- HgZnS2 (P6_3mc, hexagonal): DFT-LDA Debye temperature (elastic) 222.1 K
- B8 magnesium telluride, under biaxial strain of +2% in the (10-10) plane, other dimensions fixed: DFT (PBEsol) static dielectric constant 21.8 [experiment: unstrained MgTe (β, wurtzite, P63mc): static permittivity = 6.1]
- LaRhAs (I4_1md, tetragonal), +3% [110] uniaxial strain, lateral dimensions fixed: PW91 DOS within ~0.2 eV of E_F 0.580 states/eV per atom
- Ni2InSb (P2_1, monoclinic): DFT (PBEsol) volume per atom 16.1 Å³ per atom
- Ga2PAs (R3m): DFT-LDA conduction-band effective mass 0.12 m_e
- Ta2VMn (P2/m, monoclinic), (001) in-plane biaxial strain of -2%: DFT (PBE) lattice parameter a 2.774 Å, b lattice parameter 4.120 Å, c 5.337 Å, mass density 12.92 g/cm³, average distance from each atom to its closest neighbor 2.599 Å, min. Mn–1NN distance 2.587 Å
- In5Al3N4P4 (P3m1, trigonal), (0001) in-plane biaxial strain of +1%: DFT (PBE) ε_⊥ (normal to the (0001) plane) -0.626 %
- HfAu2 (I4/mmm, tetragonal): vdW-DF volume per atom 19.4 Å³ per atom
- CsTe2Se6 (R-3m, rhombohedral): DFT (PBEsol) DOS within ~0.4 eV of E_F 0.505 states/eV per atom
- K2TaSbO6 (P4/mmm, tetragonal), at 10 GPa: HSE06@PBE calculated minimum direct band gap 3.486 eV
- Al2SeS (R3m): PBE+D4 harmonic average of the effective mass of holes over crystal directions 0.478 m_e
- CSi13 (R3, rhombohedral): GFN1-xTB (tight binding) (remark: without LO-TO splitting) highest phonon wavenumber at q = 0 (without LO–TO splitting) 515 cm⁻¹
- PtCuGa (F-43m, cubic): DFT (PBEsol) formation enthalpy -0.10 eV atom⁻¹
- AlIn3As4 (P-43m), on the lattice of AlGa3As4: PET-OMat-S (machine-learned potential) (remark: without LO-TO splitting) highest phonon wavenumber at q = 0 (without LO–TO splitting) 392 cm⁻¹
- Ta2Nb2VMoN6 (P-6), +2% uniaxial strain along [0001]: PET-OMAD-S (machine-learned potential) volume per atom 10.9 Å³ per atom
- Sn2S3Se (Ima2, orthorhombic), (001) in-plane biaxial strain of +1%: DFT (PBE) lattice parameter a 7.682 Å, b lattice parameter 10.75 Å, c 7.442 Å, mass density 4.460 g/cm³, average distance from each atom to its closest neighbor 2.626 Å, min. Sn–1NN distance 2.597 Å
- L1₁-ordered PtCu, at 3 GPa: MEAM (force field) volume per atom 13.6 Å³ per atom
- WC-type niobium(III) nitride, at 12 GPa: DFT (PBEsol) volume per atom 10.3 Å³ per atom [experiment: NbN (P-6m2) at ambient pressure: volume = 10.44 Å³/atom (diffraction)]
- Hf9W4Ni (P63/mmc): DFT (PBE) volume per atom 19.8 Å³ per atom
- VMn (Pm-3m, cubic): PET-OMat-S (machine-learned potential) bulk modulus K 222 GPa
- monoclinic InSe (C2/m): HSE06@PBE calculated band gap 1.07 eV [experiment: InSe (γ): band gap = 1.25 eV (direct, bulk)]
- Co2OS (R3m, rhombohedral): SCAN net magnetization 0.00 Bohr magnetons per atom
- CuPb4Se4S4 (R3m, rhombohedral): PET-OMAD-S (machine-learned potential) volume per atom 25.6 Å³ per atom
- GeSc2Se2Te2 (I-4m2, tetragonal): PET-MAD-S 1.6 (machine-learned potential) (remark: without LO-TO splitting) highest phonon wavenumber at q = 0 (without LO–TO splitting) 212 cm⁻¹